Formula, Symmetry, System, Functional, Remark, Result, experimental value
monoclinic YHOSe, P2₁/m, "(100) facet, 10.3 Å thick", GGA-PBEsol, -, ionization potential (IP) 5.3 eV, -
monoclinic RuP₄, -, "(010) facet, 7.0 Å thick", HSEsol, doubtful: it includes the strain energy of another functional's geometry, E_surf 2.2 J m-2, -
tetragonal In₂S₃, I4₁/amd, -, r2SCAN+D3(BJ), -, E_f -0.9 eV atom⁻¹, formation enthalpy -355.8 kJ/mol (298 K)
monoclinic Ag₂H₂OFI, P2₁, "neutral silver vacancy (7-fold site), 28-atom supercell, referenced to the pure elements", GGA-PBEsol, -, energy of formation 0.8 eV, -
tetragonal ZrRb₂Cl₄Br₂, I4/m, -, MACE-MPA-0 (machine-learned potential), -, E_f -2.0 eV atom⁻¹, -
enargite-type Cu₃SbS₄, -, "indium substituting for copper (site 2 of 2), 1 of 12 replaced", SOGGA, doubtful: it includes the strain energy of another functional's geometry, substitutional energy -0.2 eV, -
rhombohedral AgSb₃, R3̄m, "(101̄0) facet, 12.1 Å thick", HSE06 hybrid DFT, -, E_vac − EF 4.3 eV, -
half-Heusler PtTiGe, -, "lead substituting for germanium, 1 of 8 replaced", PET-OMat-S (machine-learned potential), -, substitutional energy 1.4 eV, -
CuAlTe2, I-42d, "Fe substituting for Cu, 1 in 8", HSE06 hybrid DFT, -, computed largest eigenvalue gap in the neighborhood of the Fermi level 1.777 eV; computed electronic gap between occupied and empty levels 1.777 eV; total spin magnetic moment of the cell 3 μ_B; largest atomic spin magnetic moment 2.812 μ_B, "undoped CuAlTe2 (chalcopyrite, I-42d): band gap 2.06 eV (300 K)"
orthorhombic Sn₂In₃AuNi₆, Pmm2, "silicon substituting for tin (site 1 of 2), 1 of 4 replaced", r2SCAN meta-GGA, -, D(E) averaged from about 0.4 eV below to about 0.4 eV above EF 0.591 states/eV per atom, -
monoclinic Ga₄InAsSb₄, Cm, -, HSE06 hybrid DFT, -, computed largest eigenvalue gap in the neighborhood of the Fermi level 0.672 eV; computed electronic gap between occupied and empty levels 0.672 eV, -
NaO3, Imm2, -, GGA-PBEsol, -, V/N 13 Å³/atom, volume 13.33 Å³/atom (diffraction)
orthorhombic BaSi2, Pnma, "Ti substituting for Ba (9-fold site), 1 in 8", HSE06 hybrid DFT, -, cell parameter a 8.763 angstrom; b-axis length 6.584 angstrom; c 11.46 angstrom; mean distance between the dopant and its 9 nearest neighbours 3.252 angstrom; relative change in mean atomic volume -5.644 %, -
trirutile VTa₂O₆, -, "tungsten substituting for tantalum, 1 of 8 replaced", mBEEF, not the ground state; doubtful: it includes the strain energy of another functional's geometry, substitutional energy 3.6 eV, -
monoclinic Sr₄Zn₂As₂BiSb, Cm, -, BLYP, doubtful: it includes the strain energy of another functional's geometry, Sr₂ZnAsBi–Sr₂ZnAsSb mixing energy (Cmc21 endmembers as reference) 0.785 meV atom⁻¹, -
rhombohedral Y₈CSe₃S₄, R3̄m, "lutetium substituting for yttrium (next to 3 S and 3 Se), 1 of 16 replaced", v2-sregTM, -, D(E) averaged from about 0.4 eV below to about 0.4 eV above EF 0.346 states/eV per atom, -
hexagonal Sc₄C₂SbTe, P6̄m2, "neutral tellurium vacancy, 32 atoms per supercell", MS2, -, D(E) averaged from about 0.4 eV below to about 0.4 eV above EF 0.385 states/eV per atom, -
rhombohedral Au₂Pt₃, R3̄m, "(101̄1) facet, 9.7 Å thick", TASK, -, E_vac − EF 5.2 eV, -
tetragonal Sn₂InSb, I4̄2d, "(110) facet, 4.6 Å thick", HSE06 hybrid DFT, -, computed Eg (direct) 0.346 eV, -
hexagonal Cu₃Ni, P6̄m2, "(112̄0) facet, 7.5 Å thick", GGA-PBEsol, -, mean NN distance 2.409 angstrom; slab thickness d between the centres of the outermost atoms 6.117 angstrom; separation of the closest pair of atoms 2.320 angstrom, -
enargite (Cu₃AsS₄), -, "tellurium substituting for sulfur (site 2 of 3), 1 of 16 replaced", r2SCAN meta-GGA, -, substitutional energy 1.0 eV, -
orthorhombic ordered NbMo₀.₅W₂.₅, Immm, -, HSE06 hybrid DFT, -, V/N 16 Å³/atom, -
orthorhombic Ni₂Ti₄P₃, Amm2, -, GGA-PBEsol, -, θD from the mean sound velocity 619.4 K, -
frankdicksonite (BaF₂), -, "(110) facet, 4.3 Å thick", HSE06 hybrid DFT, -, electron affinity χ 0.7 eV, -